We ran PBE on C on the B site in cubic BAs (1 in every 27 substituted) and found that its cell parameter a is 4.804 Å, its average distance from the dopant site to its 4 nearest neighbors is 2.086 Å and its volume change per atom is -0.309 %.
Experimentally, AlSb (F-43m) has a band gap of 1.58 eV (indirect). When wurtzite AlSb (space group P6_3mc) is calculated with HSE06@PBE, the theoretical E_gap is 1.50 eV.
When Si0.5Ge0.5 (alloy, amorphous) is measured, the optical gap is 1.43 eV (film, hydrogenated a-Si,Ge:H, about 50 at.% Ge, magnetron sputtered, Tauc plot). When the (010) surface of SiGe (space group Amm2) (9.9 Å film, hydrogen-capped) is calculated with HSE06, the theoretical E_gap is 1.67 eV.
In experiments on Sb2Te3 (R-3m), the volume is 31.97 Å³/atom (302 K, diffraction). When Sb2Te3 (space group R-3m) is calculated with PET-MAD-S 1.6+D3(BJ) (machine-learned potential), the volume is 32.9 Å3/atom.
We ran LDA on Bi on the W site (site 2 of 2) in VMoW2S8 (space group Pmm2) (1 in every 4 substituted) (remark: doubtful: the average over energy may be far from the value at the Fermi level itself, and can even change the other way) and found that its density of electronic states g(E) within roughly 0.4 eV on either side of the Fermi level is 0.279 states/eV per atom.
We ran r2SCAN+D4 on a neutral In monovacancy (next to 1 As and 3 Sb) in Ga2In3As3Sb2 (space group Cm) (30-atom supercell) (remark: doubtful) and found that its cell spin magnetic moment is 0.989 μ_B.
When the hexagonal NiS(11-20) surface (5.1 Å thick) is calculated with PBE (remark: doubtful: it includes the strain energy of another functional's geometry), the surface formation energy is 0.42 J/m^2.
We ran PBE+D3(BJ) on a neutral Se monovacancy in a sheet of GeAsSe (24-atom supercell) (remark: doubtful) and found that its valence band maximum below the vacuum level is 5.46 eV.
When undoped AlAs (F-43m) is measured, the band gap is 2.2 eV (298 K). We ran PBE on a neutral As monovacancy in AlAs (space group Cmc2_1) (-1% biaxial strain in the (10-10) plane, 32-atom supercell) and found that its theoretical largest gap near EF is 0.496 eV and its theoretical highest occupied to lowest unoccupied eigenvalue gap is 0.063 eV.
We ran HSEsol on the (11-20) surface of InAlPSb (space group P3m1) (6.5 Å film) and found that its valence band maximum below the vacuum level is 5.61 eV.
We ran vdW-DF-C09 on the GeSiO4(001) surface (space group P2_1) (14.1 Å thick) and found that its E_vac − E_CBM is 5.05 eV.
When TiNbCa2O6 (space group P4/mmm) is calculated with LDA, the density of electronic states g(E) within roughly 0.4 eV on either side of the Fermi level is 0.200 states/eV per atom.
We ran optB88-vdW on a neutral Ga monovacancy (next to 3 N and 1 P) in Ga2NP (space group R3m) (28-atom supercell) and found that its density of electronic states g(E) within roughly 0.4 eV on either side of the Fermi level is 0.229 states/eV per atom.
We ran PBE on Re2Nb2TaSc (space group Imm2) and found that its cell parameter a is 5.301 Å, its b-axis length is 5.460 Å and its c-axis length is 7.515 Å.
When the monoclinic Co3Se4(001) surface (15.8 Å thick) is calculated with SevenNet-0 (machine-learned potential), the surface formation energy is 0.81 J/m^2.
When the Pb3C2Ge(11-20) surface (space group P3m1) (8.0 Å thick) is calculated with PET-OMat-S (machine-learned potential), the surface formation energy is 0.48 J/m^2.
We ran r2SCAN+D4 on a neutral Bi-on-Se antisite (next to 3 Bi and 3 Sb) in BiSb3Se3Te3 (space group Cm) (30-atom cell, from the pure elements) (remark: doubtful: it includes the strain energy of another functional's geometry) and found that its E_f is 1.92 eV.
We ran PBEsol on Sn2Ag3Au3 (space group Amm2) (remark: doubtful) and found that its density of electronic states g(E) within roughly 0.4 eV on either side of the Fermi level is 0.310 states/eV per atom.
We ran WC on the Pt2GeSi(100) surface (space group Pmn2_1) (3.6 Å thick) and found that its density of electronic states g(E) within roughly 0.2 eV on either side of the Fermi level is 0.533 states/eV per atom.
We ran LDA+U on the (11-20) surface of 2H-CuInO2 (space group P63/mmc) (6.7 Å film) and found that its valence band maximum below the vacuum level is 5.34 eV.
We ran PBE on the ZnCdO2(11-20) surface (space group P3m1) (6.9 Å thick) and found that its mean nearest-neighbour (NN) spacing is 1.994 Å, its film thickness measured between the outermost atomic centers is 5.505 Å and its shortest interatomic distance is 1.891 Å.
When the vacancy-ordered double perovskite SnCs2Cl6(110) surface (space group Fm-3m) (7.3 Å thick) is calculated with PET-MAD-S 1.6 (machine-learned potential), the surface formation energy is 0.12 J/m^2.
When the GeSc2SeTe3(010) surface (space group Imm2) (14.5 Å thick) is calculated with PBEsol, the E_vac − E_CBM is 4.30 eV.
When a neutral In interstitial in In4N3P (space group P-43m) (32-atom cell, from the pure elements) is calculated with r2SCAN, the E_f is 2.41 eV.
When the (11-20) facet of niccolite (NiAs) (5.5 Å thick) is calculated with PBE, the work function is 4.81 eV.
When the PdTe2(111) surface (space group Pa-3) (11.4 Å thick) is calculated with PET-OMAD-S (machine-learned potential), the surface formation energy is 0.56 J/m^2.
When a 2D sheet of PtSSe (space group C2/m) (N = 3 layers) is calculated with optB86b-vdW, the valence band maximum below the vacuum level is 5.32 eV.
When the CdPbS2(11-20) surface (space group R-3m) (8.0 Å thick) is calculated with PBEsol, the valence band maximum below the vacuum level is 4.89 eV.
We ran LDA on the (10-10) facet of cinnabar (HgS) (11.9 Å thick) (remark: doubtful: it includes the strain energy of another functional's geometry) and found that its surface formation energy is 0.57 J/m^2.
We ran optB86b-vdW on the AlGaN2(11-20) surface (space group R3m) (9.4 Å thick) and found that its E_vac − E_CBM is 3.79 eV.
When Sn3ZrS8 (space group C2/m) is calculated with LDA, the theoretical E_gap is 0.36 eV.
We ran SCAN on CuCaO2 (space group P4/mmm) and found that its density of electronic states g(E) within roughly 0.4 eV on either side of the Fermi level is 0.174 states/eV per atom.